Relaxed structures from a DFT study of Se on O's site in Dy2O3 (Ia-3)

They can include metastable forms and reference structures, such as a clean host or a free molecule. Learned potentials proposed many of the starting structures, and made any amorphous part.

A periodic cell (Dy32O47Se), relaxed in DD-RSH-CAM with forces of up to 0.29 eV/Å left:
80
Lattice="0 0 -10.5989 0 10.5989 0 10.5989 0 0" pbc="T T T"
Dy 2.64 2.999 -10.563
Dy 5.287 5.296 -10.584
Dy 7.919 7.615 -10.574
Dy 10.593 10.589 -10.571
Dy 7.885 2.29 -10.549
Dy 10.578 5.373 -10.534
O 3.812 1.363 -9.576
O 9.104 9.216 -9.564
O 6.768 3.921 -9.513
O 1.49 6.694 -9.55
O 4.273 9.051 -9.268
O 9.535 1.5 -9.22
O 1.005 3.813 -9.221
O 6.347 6.753 -9.202
O 6.646 1.02 -9.123
O 3.918 4.24 -9.079
O 9.206 6.355 -9.056
O 1.378 9.519 -9.108
Dy 5.324 2.643 -8.308
Dy 10.596 7.92 -8.295
Dy 2.311 5.327 -7.958
Dy 3.038 10.545 -7.993
Dy 8.235 10.57 -7.976
Dy 7.627 5.259 -7.909
Dy 0.016 2.61 -7.585
Dy 5.295 7.91 -7.612
O 1.43 0.995 -6.925
O 4.384 1.389 -6.752
O 3.935 6.319 -6.779
O 6.652 9.506 -6.8
O 9.251 4.209 -6.717
O 9.463 9.003 -6.744
O 6.363 3.752 -6.631
O 1.029 6.793 -6.636
O 9.071 1.283 -6.403
O 1.578 3.949 -6.428
O 6.8 6.638 -6.346
O 3.802 9.184 -6.349
Dy 2.9 2.407 -5.527
Dy 0.015 10.38 -5.523
Dy 5.34 5.293 -5.275
Dy 2.664 7.573 -5.286
Dy 7.934 8.241 -5.296
Dy 5.313 10.538 -5.285
Dy 8.001 2.938 -5.23
Dy 0.041 5.208 -5.212
O 3.849 3.931 -4.277
O 9.128 6.667 -4.255
O 1.515 9.224 -4.261
O 6.794 1.337 -4.232
Se 0.76 1.893 -4.15
O 3.917 1.052 -3.866
O 4.263 6.773 -3.909
O 6.362 9.065 -3.913
O 9.248 9.531 -3.874
O 9.437 3.902 -3.753
O 6.655 4.24 -3.771
O 1.386 6.337 -3.773
Dy 5.298 2.627 -2.986
Dy 0.002 7.951 -2.994
Dy 7.654 10.586 -2.659
Dy 2.308 0.014 -2.648
Dy 2.987 5.263 -2.64
Dy 8.24 5.363 -2.626
Dy 5.281 7.945 -2.303
Dy 10.448 2.811 -1.942
O 6.62 6.374 -1.46
O 3.907 9.564 -1.524
O 9.169 1.052 -1.403
O 6.331 1.478 -1.377
O 4.242 3.782 -1.362
O 1.362 4.343 -1.388
O 1.047 9.129 -1.386
O 9.531 6.851 -1.35
O 6.794 9.227 -1.052
O 1.459 1.401 -1.017
O 3.782 6.656 -1.043
O 8.966 4.047 -0.89
Dy 2.637 8.283 -0.024
Dy 5.289 10.589 -0.032

A periodic cell (Dy32O47Se, charge -1, net moment 1 μB), relaxed in DD-RSH-CAM with forces of up to 0.23 eV/Å left:
80
Lattice="0 0 -10.5989 0 10.5989 0 10.5989 0 0" pbc="T T T"
Dy 2.638 3.01 -10.584
Dy 7.925 7.625 -10.579
Dy 10.594 10.595 -10.562
Dy 7.862 2.297 -10.527
Dy 10.591 5.369 -10.526
O 3.791 1.381 -9.576
O 9.104 9.22 -9.558
O 6.751 3.936 -9.511
O 1.508 6.675 -9.535
O 4.269 9.061 -9.271
O 9.521 1.5 -9.219
O 1.005 3.796 -9.221
O 3.905 4.308 -9.208
O 6.355 6.769 -9.217
O 6.626 1.033 -9.101
O 9.216 6.362 -9.06
O 1.377 9.512 -9.109
Dy 5.24 2.724 -8.261
Dy 0.016 7.909 -8.284
Dy 3.041 10.55 -7.987
Dy 8.224 10.577 -7.972
Dy 2.358 5.255 -7.907
Dy 7.636 5.263 -7.913
Dy 0.009 2.616 -7.579
Dy 5.301 7.921 -7.62
O 1.426 0.997 -6.936
O 4.426 1.307 -6.766
O 3.92 6.398 -6.802
O 6.663 9.496 -6.792
O 9.248 4.223 -6.719
O 9.471 9.004 -6.737
O 6.457 3.736 -6.649
O 1.029 6.79 -6.625
O 9.074 1.282 -6.399
O 1.47 3.954 -6.395
O 6.782 6.625 -6.357
O 3.8 9.188 -6.343
Dy 2.959 2.469 -5.613
Dy 0.01 10.4 -5.51
Dy 5.262 5.211 -5.369
Dy 2.661 7.586 -5.288
Dy 7.925 8.228 -5.3
Dy 5.31 10.534 -5.279
Dy 8.005 2.939 -5.229
Dy 0.03 5.218 -5.211
O 1.509 9.235 -4.254
O 6.805 1.333 -4.226
O 3.827 3.919 -4.212
O 9.114 6.676 -4.241
Se 0.804 1.919 -4.147
O 3.933 1.044 -3.867
O 4.255 6.76 -3.931
O 6.374 9.058 -3.908
O 9.243 9.537 -3.869
O 6.641 4.236 -3.797
O 1.375 6.352 -3.766
O 9.433 3.904 -3.748
Dy 5.294 2.628 -2.99
Dy 10.597 7.957 -2.989
Dy 2.315 0.025 -2.653
Dy 7.648 10.587 -2.652
Dy 2.981 5.269 -2.647
Dy 8.223 5.362 -2.638
Dy 5.273 7.946 -2.322
Dy 10.431 2.803 -1.957
O 6.63 6.402 -1.482
O 3.907 9.569 -1.521
O 9.16 1.05 -1.394
O 6.329 1.483 -1.37
O 4.248 3.786 -1.379
O 1.348 4.34 -1.397
O 1.045 9.13 -1.381
O 9.536 6.847 -1.348
O 3.786 6.67 -1.062
O 1.448 1.399 -1.023
O 6.787 9.235 -1.045
O 8.956 4.047 -0.889
Dy 5.285 0.009 -0.015
Dy 5.298 5.305 -0.015
Dy 2.637 8.275 -0.018

A periodic cell (Dy32O47Se, charge -2), relaxed in DD-RSH-CAM with forces of up to 0.12 eV/Å left:
80
Lattice="0 0 -10.5989 0 10.5989 0 10.5989 0 0" pbc="T T T"
Dy 2.654 3.027 -10.584
Dy 7.948 7.637 -10.581
Dy 0.015 0.005 -10.55
Dy 7.863 2.304 -10.506
Dy 0.023 5.374 -10.512
O 3.808 1.398 -9.586
O 9.127 9.223 -9.551
O 6.759 3.955 -9.513
O 1.528 6.683 -9.542
O 3.908 4.37 -9.286
O 4.284 9.079 -9.269
O 9.533 1.506 -9.211
O 1.015 3.793 -9.214
O 6.376 6.789 -9.229
O 6.65 1.014 -9.101
O 9.237 6.373 -9.06
O 1.397 9.518 -9.103
Dy 0.052 7.902 -8.274
Dy 5.193 2.795 -8.226
Dy 3.063 10.575 -7.984
Dy 8.24 10.581 -7.968
Dy 7.656 5.271 -7.915
Dy 2.427 5.189 -7.849
Dy 0.027 2.622 -7.567
Dy 5.318 7.938 -7.624
O 1.43 0.984 -6.931
O 4.463 1.288 -6.767
O 3.928 6.465 -6.808
O 6.686 9.499 -6.783
O 6.527 3.73 -6.659
O 9.264 4.238 -6.72
O 9.491 9.003 -6.727
O 1.042 6.796 -6.607
O 9.092 1.284 -6.394
O 1.422 3.951 -6.353
O 6.792 6.628 -6.374
O 3.811 9.21 -6.336
Dy 2.986 2.5 -5.641
Dy 0.025 10.413 -5.5
Dy 5.23 5.17 -5.428
Dy 2.677 7.604 -5.286
Dy 7.931 8.224 -5.301
Dy 5.324 10.543 -5.274
Dy 8.027 2.944 -5.226
Dy 0.037 5.236 -5.208
O 6.829 1.335 -4.223
O 3.832 3.912 -4.175
O 9.117 6.686 -4.227
O 1.521 9.245 -4.242
Se 0.832 1.921 -4.141
O 4.255 6.765 -3.936
O 6.396 9.062 -3.906
O 9.255 9.537 -3.861
O 3.965 1.031 -3.844
O 6.657 4.228 -3.804
O 1.383 6.367 -3.756
O 9.456 3.912 -3.742
Dy 5.309 2.633 -2.991
Dy 0.011 7.964 -2.979
Dy 2.996 5.276 -2.65
Dy 2.332 0.035 -2.648
Dy 8.229 5.362 -2.641
Dy 7.666 10.595 -2.649
Dy 5.283 7.954 -2.335
Dy 10.44 2.805 -1.954
O 6.654 6.428 -1.499
O 3.924 9.572 -1.516
O 9.172 1.053 -1.381
O 6.35 1.493 -1.366
O 4.271 3.792 -1.386
O 1.359 4.344 -1.399
O 1.058 9.136 -1.371
O 9.554 6.848 -1.344
O 3.808 6.684 -1.074
O 1.459 1.403 -1.017
O 6.805 9.245 -1.047
O 8.965 4.054 -0.884
Dy 5.303 0.026 -0.006
Dy 5.325 5.316 -0.036
Dy 2.657 8.276 -0.01

A periodic cell (Dy32O47Se, charge +1, net moment 1 μB), relaxed in DD-RSH-CAM with forces of up to 0.16 eV/Å left:
80
Lattice="0 0 -10.5989 0 10.5989 0 10.5989 0 0" pbc="T T T"
Dy 2.675 3.007 -10.559
Dy 5.303 5.294 -10.593
Dy 7.924 7.614 -10.578
Dy 10.584 10.554 -10.555
Dy 7.872 2.277 -10.549
Dy 10.594 5.382 -10.531
O 3.806 1.363 -9.566
O 9.103 9.202 -9.557
O 6.776 3.917 -9.518
O 1.494 6.701 -9.545
O 4.264 9.062 -9.266
O 9.541 1.494 -9.231
O 1.017 3.804 -9.235
O 6.351 6.76 -9.216
O 6.639 1.016 -9.122
O 3.935 4.247 -9.092
O 9.215 6.354 -9.058
O 1.374 9.526 -9.092
Dy 5.319 2.642 -8.308
Dy 10.596 7.924 -8.288
Dy 2.342 5.339 -7.976
Dy 3.025 10.554 -7.98
Dy 8.22 10.551 -7.984
Dy 7.627 5.266 -7.922
Dy 0.016 2.613 -7.596
Dy 5.297 7.916 -7.62
O 1.428 1.006 -6.844
O 3.941 6.331 -6.769
O 6.644 9.509 -6.783
O 4.362 1.416 -6.735
O 9.249 4.205 -6.722
O 9.468 9.007 -6.724
O 6.359 3.752 -6.64
O 1.041 6.802 -6.638
O 1.59 3.97 -6.457
O 9.04 1.277 -6.435
O 6.803 6.64 -6.357
O 3.798 9.193 -6.356
Dy 2.876 2.422 -5.516
Dy 10.566 10.4 -5.503
Dy 7.956 2.908 -5.292
Dy 0.068 5.262 -5.283
Dy 5.349 5.304 -5.276
Dy 2.674 7.597 -5.282
Dy 7.922 8.233 -5.29
Dy 5.291 10.535 -5.284
Se 0.502 2.142 -4.252
O 3.857 3.943 -4.275
O 1.498 9.283 -4.261
O 6.764 1.332 -4.245
O 9.117 6.613 -4.248
O 3.832 1.085 -3.872
O 4.267 6.781 -3.913
O 6.352 9.069 -3.912
O 9.238 9.52 -3.86
O 9.546 3.774 -3.769
O 6.713 4.218 -3.787
O 1.385 6.354 -3.788
Dy 5.297 2.633 -2.995
Dy 10.598 7.943 -2.99
Dy 7.638 10.585 -2.657
Dy 2.312 0 -2.623
Dy 2.988 5.277 -2.642
Dy 8.252 5.336 -2.6
Dy 5.288 7.942 -2.303
Dy 10.494 2.756 -1.823
O 6.656 6.353 -1.493
O 3.896 9.57 -1.54
O 9.173 1.021 -1.393
O 6.323 1.475 -1.385
O 4.255 3.79 -1.373
O 1.381 4.338 -1.384
O 9.533 6.834 -1.356
O 1.044 9.114 -1.382
O 6.786 9.221 -1.05
O 1.481 1.381 -1.025
O 3.799 6.662 -1.042
O 8.986 4.026 -0.895
Dy 2.641 8.28 -0.018
Dy 5.282 10.589 -0.028

A periodic cell (Dy32O47Se, charge +6), relaxed in r2SCAN with forces of up to 0.11 eV/Å left:
80
Lattice="0 0 -10.5989 0 10.5989 0 10.5989 0 0" pbc="T T T"
Dy 5.24 -0.001 -10.572
Dy 7.944 2.304 -10.555
Dy 5.293 5.309 -10.596
Dy 2.673 8.228 -10.575
Dy 0.041 0.031 -10.535
O 9.088 9.222 -9.664
O 3.786 1.415 -9.602
O 6.791 3.918 -9.593
O 1.466 6.673 -9.563
O 6.652 1.036 -9.152
O 1.056 3.794 -9.228
O 9.175 6.252 -9.182
O 6.313 6.784 -9.221
O 4.191 9.131 -9.21
O 9.518 1.477 -9.09
O 3.907 4.278 -9.117
O 1.229 9.661 -8.695
Dy 5.323 2.694 -8.355
Dy 10.491 7.816 -8.435
Dy 8.212 10.482 -8.079
Dy 3.097 0.086 -8.019
Dy 7.576 5.308 -8.008
Dy 2.356 5.352 -7.988
Dy 5.267 7.924 -7.659
Dy 0.105 2.722 -7.617
O 9.258 4.255 -6.811
O 3.916 6.376 -6.768
O 9.383 8.96 -6.822
O 6.575 9.566 -6.794
O 1.497 1.153 -6.669
O 4.39 1.514 -6.68
O 6.313 3.846 -6.707
O 1.012 7.094 -6.612
O 6.781 6.672 -6.366
O 1.55 4.04 -6.35
O 3.68 9.293 -6.296
Dy 0.668 9.804 -6.206
O 9.357 1.089 -6.103
Dy 2.891 2.449 -5.452
Dy 7.926 3.278 -5.377
Dy 7.855 8.254 -5.366
Dy 5.294 5.342 -5.302
Dy 0.039 5.413 -5.325
Dy 5.188 10.479 -5.319
Dy 2.744 7.556 -5.236
Se 9.369 0.883 -4.393
O 7.697 1.303 -4.196
O 3.843 3.985 -4.22
O 9.129 6.795 -4.225
O 1.5 9.31 -4.25
O 9.277 9.803 -4.06
O 9.653 3.822 -3.982
O 4.304 6.795 -3.9
O 6.389 9.207 -3.856
O 3.891 1.145 -3.835
O 6.707 4.21 -3.839
O 1.384 6.401 -3.772
Dy 5.241 2.755 -2.893
Dy 0.072 7.931 -2.949
Dy 8.305 5.356 -2.651
Dy 2.977 5.326 -2.625
Dy 2.413 10.518 -2.573
Dy 5.299 7.906 -2.283
Dy 7.536 10.45 -2.317
Dy 10.517 2.775 -2.21
O 9.248 0.983 -1.462
O 1.357 4.268 -1.508
O 6.679 6.311 -1.52
O 3.923 9.524 -1.491
O 6.344 1.424 -1.442
O 4.244 3.821 -1.375
O 9.573 6.797 -1.397
O 1.074 9.117 -1.286
O 1.484 1.407 -1.231
O 9.108 3.907 -1.064
O 3.795 6.685 -1.028
O 6.688 9.141 -0.892
Dy 2.637 3.012 -0.027
Dy 0.009 5.295 -0.019
Dy 7.922 7.532 -0.013

A periodic cell (Dy32O47Se, charge +5, atomic moments summing to 0.8 μB), relaxed in r2SCAN:
80
Lattice="0 0 -10.5989 0 10.5989 0 10.5989 0 0" pbc="T T T"
Dy 5.347 0.009 -10.579
Dy 0.02 5.305 -10.589
Dy 5.313 5.314 -10.587
Dy 0.019 0.025 -10.547
Dy 7.945 2.315 -10.53
Dy 2.694 8.256 -10.538
O 3.861 1.435 -9.641
O 6.814 3.941 -9.551
O 9.095 9.234 -9.581
O 1.483 6.683 -9.536
O 1.067 3.805 -9.202
O 6.33 6.816 -9.201
O 4.26 9.155 -9.202
O 6.693 1.046 -9.091
O 9.545 1.476 -9.081
O 3.922 4.289 -9.093
O 9.186 6.275 -9.142
O 1.322 9.619 -8.803
Dy 10.5 7.83 -8.42
Dy 5.35 2.714 -8.327
Dy 3.146 0.122 -8.075
Dy 2.363 5.356 -7.961
Dy 8.263 10.519 -8.001
Dy 7.605 5.295 -7.947
Dy 0.075 2.738 -7.611
Dy 5.285 7.938 -7.63
O 9.226 4.204 -6.753
O 6.595 9.57 -6.786
O 1.44 1.131 -6.695
O 4.337 1.539 -6.709
O 6.34 3.831 -6.653
O 3.948 6.365 -6.739
O 9.532 9.062 -6.737
O 1.048 7.077 -6.601
O 6.818 6.7 -6.35
O 1.52 4.043 -6.337
O 3.524 9.308 -6.306
Dy 0.978 9.652 -6.252
O 9.14 1.22 -5.988
Dy 2.862 2.453 -5.457
Dy 7.895 8.287 -5.356
Dy 5.356 5.335 -5.27
Dy 0 5.379 -5.307
Dy 5.264 10.594 -5.272
Dy 7.854 3.093 -5.232
Dy 2.801 7.489 -5.179
Se 9.929 0.73 -4.539
O 6.72 1.403 -4.254
O 3.85 3.987 -4.249
O 9.137 6.802 -4.199
O 1.508 9.241 -4.181
O 9.217 9.871 -3.975
O 3.743 1.139 -3.853
O 9.644 3.801 -3.933
O 4.346 6.771 -3.852
O 6.384 9.142 -3.907
O 6.712 4.272 -3.774
O 1.388 6.36 -3.755
Dy 5.26 2.696 -2.966
Dy 0.084 7.9 -2.92
Dy 7.492 0.081 -2.551
Dy 3.019 5.308 -2.592
Dy 8.303 5.366 -2.62
Dy 2.422 10.505 -2.536
Dy 5.351 7.941 -2.272
Dy 10.507 2.776 -2.175
O 9.227 1.029 -1.451
O 1.366 4.276 -1.478
O 6.703 6.347 -1.478
O 3.964 9.547 -1.464
O 6.339 1.526 -1.355
O 4.254 3.838 -1.361
O 9.584 6.804 -1.351
O 1.079 9.103 -1.263
O 1.476 1.397 -1.198
O 9.116 3.928 -1.025
O 3.819 6.703 -1.002
O 6.808 9.243 -1.027
Dy 2.669 3.021 -0.023
Dy 7.926 7.598 -0.006
